{"compound": "ordered Sn0.5Ge0.5", "space_group": "Fm-3m, no. 225", "method": "PET-MAD-S 1.6 (machine-learned potential)", "VRH shear modulus G [GPa]": 25.86, "E_VRH [GPa]": 66.40, "elastic stiffness coefficient c11 [GPa]": 126.0, "elastic stiffness coefficient c12 [GPa]": 13.77, "elastic stiffness coefficient c44 [GPa]": 14.47, "νH": 0.284}
{"compound": "magnesium copper sulfide (MgCu3S4)", "space_group": "P4mm, no. 99", "method": "rev-vdW-DF2", "average volume per atom [A^3/atom]": 18.2}
{"compound": "WO3", "space_group": "Pm-3m", "method": "DFT-PBEsol", "VRH shear modulus G [GPa]": 131.4, "E_VRH [GPa]": 335.4, "elastic stiffness coefficient c11 [GPa]": 656.9, "elastic stiffness coefficient c12 [GPa]": 46.04, "elastic stiffness coefficient c44 [GPa]": 68.65}
{"compound": "neodymium iron silver silicide (NdFeAgSi3)", "space_group": "P-6m2, no. 187", "method": "PET-OMat-S (machine-learned potential)", "VRH shear modulus G [GPa]": 30.94, "E_VRH [GPa]": 83.89, "elastic stiffness coefficient c11 [GPa]": 114.4, "elastic stiffness coefficient c12 [GPa]": 88.73, "elastic stiffness coefficient c13 [GPa]": 58.70, "elastic stiffness coefficient c33 [GPa]": 256.6}
{"compound": "ordered Cd0.5Hg0.5Se", "space_group": "P3m1, no. 156", "system": "uniaxial strain ∥ [1-100]: +1.2%", "method": "Stillinger-Weber (force field)", "strain energy Es [meV per atom]": 0.830, "tension-positive uniaxial stress [GPa]": 0.796}
{"compound": "manganese(II) sulfide", "space_group": "Cmc21, no. 36", "system": "uniaxial strain ∥ [100]: -1.5%", "method": "MACE-MPA-0 (machine-learned potential)", "average volume per atom [A^3/atom]": 22.9, "measured": "unstrained MnS (F-43m): volume 21.95 Å³/atom (diffraction)"}
{"compound": "ordered Sb2S1.5Se1.5", "system": "two-dimensional crystal", "method": "DFT-PBE", "lattice parameter a [Å]": 3.943, "b-axis lattice constant [Å]": 9.594, "average nearest-neighbor distance [Å]": 2.594, "vertical distance between the top and bottom atoms [Å]": 6.652}
{"compound": "ScAlO3", "space_group": "R32", "method": "MACE-MPA-0 (machine-learned potential)", "VRH shear modulus G [GPa]": 94.32, "E_VRH [GPa]": 243.4, "elastic stiffness coefficient c11 [GPa]": 327.3, "elastic stiffness coefficient c12 [GPa]": 156.3, "elastic stiffness coefficient c13 [GPa]": 116.4, "elastic stiffness coefficient c33 [GPa]": 312.1, "measured": "ScAlO3 (perovskite, Pnma): shear modulus 140 GPa (isotropic aggregate value)"}
{"compound": "Fe2Co3Ni3 intermetallic", "space_group": "R-3m, no. 166", "method": "DFT-PBE", "magnetic moment per atom [μB/atom]": 1.58}
{"compound": "tungsten tantalum chromium nitride (WTa5Cr2N8)", "space_group": "C2/m, no. 12", "method": "DFT-r2SCAN", "computed bandgap [eV]": 0.00}
{"compound": "SnZnO2", "space_group": "P4mm", "method": "optB88-vdW", "remark": "doubtful: the cell is unstable against strain in DFT", "VRH shear modulus G [GPa]": 17.16, "E_VRH [GPa]": 45.68, "elastic stiffness coefficient c11 [GPa]": 108.2, "elastic stiffness coefficient c12 [GPa]": 96.98, "elastic stiffness coefficient c13 [GPa]": 23.48, "elastic stiffness coefficient c33 [GPa]": 31.15}
{"compound": "ZB indium(III) phosphide", "system": "(001) plane strained biaxially by +2%", "method": "DFT-PBE", "wavenumber of the lowest-lying optical phonon at the Brillouin zone centre (negative if imaginary) [cm-1]": 273.5}